Simulation summary

Crystal; Space group; System; Functional; Remark; Formation enthalpy [eV/atom]; measured
WCo4Pt; F-43m; -; AM05; doubtful: it includes the strain energy of another functional's geometry; -0.02; -
SrLaCo; Cmcm; -; SevenNet-l3i5 (machine-learned potential); doubtful: it relaxed to a cell whose proportions differ from the given one's by over 8%; -0.08; -
MgCdGe2P4; R3m; 2 + 2 superlattice; PET-MAD-S 1.6 (machine-learned potential); -; -0.14; -
Co4 Pt1; I4/m, no. 87; -; DFT-PBEsol; -; -0.03; -
Hf1 Pd3; Pm-3m, no. 221; -; RPA@r²SCAN; -; -0.91; Hf1 Pd3 (P63/mmc): formation enthalpy -354 kJ/mol (powder, direct synthesis calorimetry)
aluminum telluride (Al2Te3); I41md, no. 109; -; WC; doubtful: it includes the strain energy of another functional's geometry; -0.38; Al2Te3 (phase not stated): formation enthalpy -78 kcal/mol (298 K, combustion microbomb calorimetry)
C1 Hf2 Mg1; R-3m, no. 166; -; OFR2; -; -0.58; -
Ce1 Cu1 Si1; P63/mmc, no. 194; -; hybrid DFT (HSE06); -; -0.93; -
C1 Ge1 Si1; I-4m2, no. 119; -; PET-OMat-S (machine-learned potential); -; 0.33; -
Cs2LuScTe4; R-3m; 2 + 2 superlattice; DFT-PBEsol; -; -1.28; -
F2 S1 Sc2 Se1; P4mm, no. 99; 1 + 1 superlattice; PET-MAD-S 1.6 (machine-learned potential); -; -2.94; -
Cu1 In1 Mg2 Sr1; I4mm, no. 107; -; hybrid DFT (HSE06); doubtful: it includes the strain energy of another functional's geometry; -0.18; -
C2 Cr1 V4 Zr1; Amm2, no. 38; 1 + 1 superlattice; TM; doubtful: it includes the strain energy of another functional's geometry; -0.26; -
Fe1 Hf6 Se2; P-62m, no. 189; -; r²SCAN+rVV10; -; -0.60; -
C2 Cu2 N2 S1 Se1; P3m1, no. 156; 1 + 1 superlattice; DFT-PBEsol; -; 0.22; -
titanium disulfide (TiS2); P63/mmc, no. 194; -; RPA@r²SCAN; -; -1.34; TiS2 (P-3m1): formation enthalpy -426.9 kJ/mol (powder, combustion calorimetry)
BaSrLa2N2O2; R3m; 1 + 1 superlattice; DFT-PBEsol; -; -2.04; -
HfTiFe3As2; R3m; 2 + 2 superlattice; vdW-DF2; doubtful: it includes the strain energy of another functional's geometry; -0.17; -
VMn2; I4/mmm; -; TM; doubtful: it includes the strain energy of another functional's geometry; -0.11; -
Li2TiCrSe4; P2/m; -; MACE-MPA-0 (machine-learned potential); -; -1.01; -
Au1 La2 Li1 O2 S1 Te1; Pmm2, no. 25; 1 + 1 superlattice; hybrid DFT (HSE06); doubtful: it includes the strain energy of another functional's geometry; -2.29; -
NbSiC2; Pmc21; -; DFT (r2SCAN); -; -0.02; -
Mn2 Ta4 V1 W1; P4/mmm, no. 123; 1 + 1 superlattice; DFT-PBEsol; -; -0.14; -
Mn2Fe4SnSi; P4/mmm; 1 + 1 superlattice; DFT (r2SCAN); doubtful: it includes the strain energy of another functional's geometry; 0.11; -